DFT results

At the PBE level, the NiSi2Ti (1 0 0) surface (Pmn2_1) (film thickness 3.8 Å) shows a work function Φ of 4.52 eV.
According to PBE, the 2H-BaMnO3 (11-20) surface (P6_3/mmc) (film thickness 11.5 Å) (remark: not the ground state) has a work function Φ of 4.40 eV.
According to r²SCAN+rVV10, the IrNi3 (11-20) surface (R-3m) (film thickness 7.8 Å) (remark: doubtful) has a work function Φ of 4.42 eV.
At the WC level, a neutral germanium-on-selenium antisite defect (Ge_{Se}) in a sheet of Ge4S2SeTe (32 atoms per supercell) shows a work function Φ of 4.31 eV.
In the lab, NW (phase not stated) shows a work function of 5 eV (capacitor top electrode material). According to PBEsol, the NW (10-10) surface (P6_3mc) (film thickness 5.0 Å) has a work function Φ of 5.01 eV.
According to PBE, the MnP-type GePt (1 0 0) surface (Pnma) (film thickness 11.4 Å) has a work function Φ of 4.65 eV.
At the r²SCAN+rVV10 level, a 2D sheet of HfSSe3Ti (Pm) (2-layer) shows a work function Φ of 5.53 eV.
At the PBEsol level, the (100) surface of RuPt (Pmn21) (8.2 Å film) shows a work function Φ of 5.04 eV.
According to rVV10, the NiAs-type PV (10-10) surface (film thickness 10.7 Å) has a work function Φ of 4.90 eV.
According to PBE, the Ge4MoV (0 1 0) surface (P2_1/m) (film thickness 3.4 Å) has a work function Φ of 4.44 eV.
At the WC level, a sheet of MoWReS5Se (remark: doubtful) shows a work function Φ of 4.11 eV.
At the PBEsol level, the AgAu5 (1 1 0) surface (C2/m) (film thickness 8.2 Å) shows a work function Φ of 4.93 eV.
According to r²SCAN, a 2D sheet of AsBrTa (remark: doubtful) has a work function Φ of 4.04 eV.
According to PBEsol, the Cu2Sb2Sr (1 1 0) surface (P4/nmm) (film thickness 9.0 Å) has a work function Φ of 4.06 eV.
According to LDA, the Fe2Ni (1 1 0) surface (Cmme) (film thickness 3.5 Å) (remark: doubtful: the cell's symmetry or starting geometry may have kept it from a lower structure) has a work function Φ of 4.39 eV.
Experiment gives AlNi (CsCl structure (B2), Pm-3m) a work function of 4.81 eV ((110) face, photoemission low-energy cutoff). According to PBE, the AlNi (10-10) surface (R-3m) (film thickness 6.2 Å) has a work function Φ of 4.13 eV.
According to r²SCAN+D3(BJ)-ATM, the (101) surface of L10 PdPt (P4/mmm) (6.7 Å film) has a work function Φ of 5.49 eV.
According to LDA, the NbScSi2 (1 0 0) surface (Pmn2_1) (film thickness 5.5 Å) has a work function Φ of 3.82 eV.
According to PBE+D3(BJ), the (110) surface of cubic BAs (F-43m) (5.1 Å film) has a work function Φ of 5.34 eV.
At the PBE+D3(BJ) level, a 2D sheet of MoReS4 (C2/m) (1L) shows a work function Φ of 4.50 eV.
According to PBE, a slab cut parallel to the (10-10) plane of CGaTa2 (thickness t ≈ 8 Å (ordered-cell indices), Mg substitution at the outermost Ga sites) has a work function Φ of 3.46 eV.
At the PBE level, the rock-salt InN (0 0 1) surface (film thickness 9.3 Å) shows a work function Φ of 4.24 eV.
At the PBE level, the Fe2NiRu (1 1 0) surface (P4/mmm) (film thickness 4.2 Å) (remark: doubtful: the cells may differ in a second way, such as a distortion that only some of them made, so their differences needn't come from the stated change) shows a work function Φ of 4.61 eV.
According to optB88-vdW, the (100) surface of NbP (I41md) (5.0 Å film) has a work function Φ of 4.80 eV.
At the PBEsol level, the NbTaTe8 (1 0 0) surface (P422) (film thickness 13.0 Å) shows a work function Φ of 4.77 eV.
Experiment gives Al (fcc, Fm-3m) a work function of 4.08 eV. According to LDA, the hcp Al (11-20) surface (film thickness 8.5 Å) has a work function Φ of 4.09 eV.
According to PBEsol, the (110) surface of Cs2Pt3S2Se2 (Fmm2) (8.4 Å film) has a work function Φ of 4.18 eV.
At the PBEsol level, the C2LiMo (11-20) surface (R-3m) (film thickness 6.1 Å) shows a work function Φ of 4.60 eV.
At the PBE level, the (110) surface of HfCoSi (F-43m) (10.2 Å film) shows a work function Φ of 3.92 eV.
According to PBE+D3(BJ), a 2D sheet of BiBr2P2V (Pm) (1L) (remark: doubtful) has a work function Φ of 5.43 eV.
At the PBE level, the (001) surface of Ni3Sn4 (C2/m) (10.2 Å film) shows a work function Φ of 4.26 eV.
According to PBEsol, a slab cut parallel to the (110) plane of Si2Zr (~7 Å thick, outermost Zr replaced by Ta) has a work function Φ of 3.92 eV.